Calculated properties

BeGeN2 (Pna21)
functional: HSE06 hybrid DFT
calculated energy gap: 5.1 eV
lab value: BeGeN2 (Pmc21): band gap = 4.9 eV (powder, diffuse reflectance)

cadmium zinc oxide CdZn4O5 (I-4m2)
functional: DD-RSH-CAM with spin-orbit coupling
calculated energy gap: 2.9 eV

magnesium manganese chromium oxide MgMnCr4O8 (F-43m)
functional: r2SCAN+U
calculated energy gap: 3.1 eV

KTeF5 (potassium pentafluorotellurate) (Pbcm)
functional: HSE06 hybrid DFT
calculated energy gap: 6.9 eV

ClGaTe (Pnnm)
functional: HSE06 hybrid DFT
calculated energy gap: 2.9 eV

lithium lutetium oxide LiLuO2 (I41/amd)
functional: HSE06 hybrid DFT
calculated energy gap: 5.9 eV

AlTe (R3m)
functional: HSE06+D3
calculated energy gap: 1.2 eV

manganese vanadium oxide MnVO4 (Cmcm)
functional: HSE06 hybrid DFT
calculated energy gap: 2.6 eV